When ordered Cd$_{0.4}$Hg$_{0.6}$S (R3m) (uniaxially strained by +1.2% along [1-100]) is calculated with DFT-HSE06, the theoretical E$_{g}$^dir is 0.914 eV, the strain energy per atom is 0.585 meV/atom and the stress along the uniaxial loading direction (positive for tension) is 0.642 GPa.
Measurements on unstrained MgMoO4 (C2/m) find a band gap of 4.97 eV (single crystal, optical absorption edge). We ran DFT-HSE06 on β-magnesium molybdate (C2/m) (ε$_{biax}$ = -2.25% in the (001) plane, all other strains zero) and found that its theoretical E$_{g}$^dir is 5.346 eV, its strain energy per atom is 10.55 meV/atom and its mean biaxial stress (tension positive) is -5.498 GPa.
When Cu$_{2}$MgCl$_{4}$ (Aem2) (under 2 GPa) is calculated with r2SCAN0, the theoretical E$_{g}$^dir is 3.980 eV.
When Cu$_{4}$Al$_{2}$InBS$_{8}$ (C2) (-1% equibiaxial strain in (001)) is calculated with DFT-HSE06, the theoretical E$_{g}$^dir is 2.666 eV.
When BeHg$_{3}$TeS$_{3}$ (Amm2) is calculated with SCAN, the theoretical E$_{g}$^dir is 0.226 eV.
We ran r2SCAN0 on B$_{4}$NP$_{2}$As (P3m1) (under 10 GPa) (remark: doubtful) and found that its theoretical E$_{g}$^dir is 1.500 eV.
We ran DFT-r2SCAN on AgBGeS4 (I-4) and found that its theoretical E$_{g}$^dir is 2.407 eV.
When magnesium sesquicarbide (Pnnm) is calculated with HSEsol, the theoretical E$_{g}$^dir is 3.476 eV.
When SbNSe (P2$_{1}$/c) (ε$_{biax}$ = +2% in the (001) plane, all other strains zero) is calculated with HSE06+D3(BJ), the theoretical E$_{g}$^dir is 1.844 eV.
We ran DFT-HSE06 on Hg$_{3}$Zn$_{5}$S$_{6}$Te$_{2}$ (P3m1) (uniaxially strained by +1% along [0001]) and found that its theoretical E$_{g}$^dir is 0.534 eV, its strain energy per atom is 0.700 meV/atom and its stress along the uniaxial loading direction (positive for tension) is 0.938 GPa.
When TiPdGe (F-43m) is calculated with DFT-HSE06, the theoretical E$_{g}$^dir is 2.007 eV.
We ran DFT-PBEsol on TlPbBr$_{3}$ (R-3c) and found that its theoretical E$_{g}$^dir is 2.188 eV.